Calculated properties

We ran PET-OMat-S (machine-learned potential) on SnZnSSe (P4/mmm, no. 123) (remark: without LO-TO splitting) and found that its highest phonon wavenumber at q = 0 (without LO–TO splitting) is 139 1/cm. When SiC (R-3m, no. 166) (uniaxially strained by -0.8% along [11-20]) is calculated with GFN1-xTB (tight binding) (remark: without LO-TO splitting), the highest phonon wavenumber at q = 0 (without LO–TO splitting) is 838 1/cm. In the lab, unstrained SiC (3-layer polytype, F-43m) shows a highest zone-centre phonon of 795 cm⁻¹ (Raman). We ran SevenNet-l3i5+D3(BJ) (machine-learned potential) on PbSi5C6 (P3m1) (remark: without LO-TO splitting) and found that its highest phonon wavenumber at q = 0 (without LO–TO splitting) is 913 1/cm. We ran AM05 on ordered Sn0.25Si0.75 (R3m, no. 160) (uniaxially strained by +1% along [11-20]) (remark: without LO-TO splitting) and found that its highest phonon wavenumber at q = 0 (without LO–TO splitting) is 469 1/cm. When Mo3ZnN (Pm-3m) is calculated with PET-OMat-S (machine-learned potential) (remark: without LO-TO splitting), the highest phonon wavenumber at q = 0 (without LO–TO splitting) is 618 1/cm. We ran GGA-PBEsol on LaYO3 (P3m1, no. 156) (pressure: 7.5 GPa) (remark: without LO-TO splitting) and found that its highest phonon wavenumber at q = 0 (without LO–TO splitting) is 514 1/cm. When Zn2SnHfO6 (R3) is calculated with MACE-MPA-0 (machine-learned potential) (remark: without LO-TO splitting), the highest phonon wavenumber at q = 0 (without LO–TO splitting) is 703 1/cm. We ran GGA-PBEsol on PbSnO2S (P4/mmm, no. 123) (remark: without LO-TO splitting) and found that its highest phonon wavenumber at q = 0 (without LO–TO splitting) is 609 1/cm. When ordered In0.75Ga0.25Se (I-42m, no. 121) (-0.5% (001) biaxial strain) is calculated with CHGNet 0.3.0 (machine-learned potential) (remark: without LO-TO splitting), the highest phonon wavenumber at q = 0 (without LO–TO splitting) is 190 1/cm. When Cs2Pb2Cl3Br3 (P-4m2, no. 115) is calculated with GGA-PBEsol (remark: without LO-TO splitting), the highest phonon wavenumber at q = 0 (without LO–TO splitting) is 213 1/cm. When ordered Sn0.125Ge0.125Si0.75 (P-42m, no. 111) is calculated with PET-OMat-S (machine-learned potential) (remark: without LO-TO splitting), the highest phonon wavenumber at q = 0 (without LO–TO splitting) is 461 1/cm. We ran optB88-vdW on TiSSe (P3m1, no. 156) (remark: without LO-TO splitting) and found that its highest phonon wavenumber at q = 0 (without LO–TO splitting) is 350 1/cm. We ran PET-OMat-S+D3(BJ) (machine-learned potential) on LaOCl (P4/nmm, no. 129) (at the lattice parameters of YOCl) (remark: without LO-TO splitting) and found that its highest phonon wavenumber at q = 0 (without LO–TO splitting) is 521 1/cm. We ran PET-OMAD-S (machine-learned potential) on MgCdHgS3 (P3m1, no. 156) (remark: without LO-TO splitting) and found that its highest phonon wavenumber at q = 0 (without LO–TO splitting) is 344 1/cm. We ran GGA-PBE on rock-salt VC (at the lattice parameters of VN) (remark: without LO-TO splitting) and found that its highest phonon wavenumber at q = 0 (without LO–TO splitting) is 572 1/cm. We ran PET-OMat-S (machine-learned potential) on Mg2LaTaN4 (I-4m2) (remark: without LO-TO splitting) and found that its highest phonon wavenumber at q = 0 (without LO–TO splitting) is 623 1/cm. When SrNi2As2 (I4/mmm, no. 139) (+2% (001) biaxial strain) is calculated with RPBE (remark: without LO-TO splitting), the highest phonon wavenumber at q = 0 (without LO–TO splitting) is 203 1/cm. When Pb3S2Se (Immm, no. 71) ([100] axis strained by +1.5%, remaining dimensions unchanged) is calculated with optB88-vdW (remark: without LO-TO splitting), the highest phonon wavenumber at q = 0 (without LO–TO splitting) is 185 1/cm. We ran SevenNet-0 (machine-learned potential) on half-Heusler MgPtSb (remark: without LO-TO splitting) and found that its highest phonon wavenumber at q = 0 (without LO–TO splitting) is 210 1/cm. We ran PET-OMat-S (machine-learned potential) on ZrS2 (P21/c, no. 14) (remark: without LO-TO splitting) and found that its highest phonon wavenumber at q = 0 (without LO–TO splitting) is 381 1/cm. In experiments on ZrS2 (1T trigonal (phase I), P-3m1), the highest zone-centre phonon is 332.7 cm⁻¹ (powder, Raman scattering). When a freestanding sheet of ReSSe is calculated with GGA-PBEsol (remark: without LO-TO splitting), the highest phonon wavenumber at q = 0 (without LO–TO splitting) is 380 1/cm. We ran GGA-PBEsol on zinc-blende SnC (remark: without LO-TO splitting) and found that its highest phonon wavenumber at q = 0 (without LO–TO splitting) is 552 1/cm. When Mg2ZnO3 (Immm, no. 71) (-1% (010) biaxial strain) is calculated with GGA-PBE (remark: without LO-TO splitting), the highest phonon wavenumber at q = 0 (without LO–TO splitting) is 492 1/cm. When ordered SnS1.25Se0.75 (Pm, no. 6) (Pm-ordered, unlike-pair fraction 50%) is calculated with MACE-MPA-0+D3(BJ) (machine-learned potential) (remark: without LO-TO splitting), the highest phonon wavenumber at q = 0 (without LO–TO splitting) is 321 1/cm. When L10 FeNi (P4/mmm, no. 123) is calculated with SevenNet-l3i5 (machine-learned potential) (remark: without LO-TO splitting), the highest phonon wavenumber at q = 0 (without LO–TO splitting) is 236 1/cm. We ran PET-OMat-S (machine-learned potential) on PbGeSi2O8 (P3m1, no. 156) (remark: without LO-TO splitting) and found that its highest phonon wavenumber at q = 0 (without LO–TO splitting) is 1166 1/cm. When a freestanding sheet of GaSe is calculated with CHGNet 0.3.0+D3(BJ) (machine-learned potential) (remark: without LO-TO splitting), the highest phonon wavenumber at q = 0 (without LO–TO splitting) is 209 1/cm. We ran SevenNet-0 (machine-learned potential) on ordered CdS0.1Se0.9 (Cm, no. 8) (remark: without LO-TO splitting) and found that its highest phonon wavenumber at q = 0 (without LO–TO splitting) is 240 1/cm. When CuFeP2O7 (C2, no. 5) is calculated with MACE-MPA-0 (machine-learned potential) (remark: without LO-TO splitting), the highest phonon wavenumber at q = 0 (without LO–TO splitting) is 1048 1/cm. We ran GGA-PBE on vacancy-ordered double perovskite Rb2MoCl6 (remark: without LO-TO splitting) and found that its highest phonon wavenumber at q = 0 (without LO–TO splitting) is 319 1/cm. We ran PET-MAD-S 1.6+D3(BJ) (machine-learned potential) on Mo4S3Se3Te2 (Pm) (remark: without LO-TO splitting) and found that its highest phonon wavenumber at q = 0 (without LO–TO splitting) is 408 1/cm. When Cs2ClBr (P4/mmm) is calculated with PET-OMAD-S (machine-learned potential) (remark: without LO-TO splitting), the highest phonon wavenumber at q = 0 (without LO–TO splitting) is 119 1/cm.